Computed values

L12 Ni3Pd (space group Pm-3m) by WC -> atomic volume 11.6 Å³/atom
kesterite Cu2ZnSnS4 by PBE -> atomic volume 20.5 Å³/atom [experiment: volume = 20.02 Å³/atom (293 K, diffraction)]
W2Ti2S7Se (space group Pm) by GFN1-xTB (tight binding) -> atomic volume 17.0 Å³/atom
orthorhombic O5 Ti1 W1 (space group Pmn21) by PET-OMAD-S (machine-learned potential) -> atomic volume 13.1 Å³/atom
orthorhombic Hf2 Nb1 O8 Zr1 (space group Amm2), -0.75% axial strain in the [100] direction by PBEsol -> atomic volume 10.8 Å³/atom
orthorhombic O1 Sn1 (space group Pmn21), (010) biaxial strain, ε = -3% by LDA -> atomic volume 16.5 Å³/atom [experiment: unstrained O1 Sn1 (P4/nmm): volume = 18.13 Å³/atom (296 K, diffraction)]
orthorhombic Bi1 Nb1 Te4 (space group Imma), (010) biaxial strain, ε = -1% by r2SCAN -> atomic volume 34.4 Å³/atom
tetragonal Pb2 S3 Sn1 (space group I4/mmm), +0.75% axial strain in the [001] direction by LDA -> atomic volume 24.2 Å³/atom
YNbB4 (space group Pmmm) by PET-OMAD-S (machine-learned potential) -> atomic volume 10.3 Å³/atom
demicheleite-(Cl) (BiSCl) (space group Pnma) by LDA -> atomic volume 23.6 Å³/atom [experiment: volume = 25.79 Å³/atom (diffraction)]
tetragonal Ba2 Nb1 O6 Y1 (space group P4/mmm), P4/mmm site ordering, fraction of unlike pairs = 33% by revPBE -> atomic volume 16.1 Å³/atom [experiment: Ba2 Nb1 O6 Y1 (Fm-3m): volume = 14.99 Å³/atom (diffraction)]
cubic SrTiO3 (space group Pm-3m), at 3 GPa by PET-OMat-S (machine-learned potential) -> atomic volume 12.1 Å³/atom [experiment: SrTiO3 (Pm-3m) at ambient pressure: volume = 11.91 Å³/atom (diffraction)]
zinc-blende GaAs (space group F-43m), at 3 GPa by LDA -> atomic volume 21.2 Å³/atom [experiment: GaAs (F-43m) at ambient pressure: volume = 22.59 Å³/atom (diffraction)]
monoclinic Al4 Ga1 In1 N6 (space group Cm), (100) biaxial strain, ε = -0.8% by PET-OMAD-S+D3(BJ) (machine-learned potential) -> atomic volume 11.1 Å³/atom
InGaAlSb3 (space group P3m1) by r2SCAN+D3(BJ) -> atomic volume 30.5 Å³/atom
orthorhombic Cs1 Lu1 O6 Ti2 (space group Amm2) by MACE-MPA-0 (machine-learned potential) -> atomic volume 13.1 Å³/atom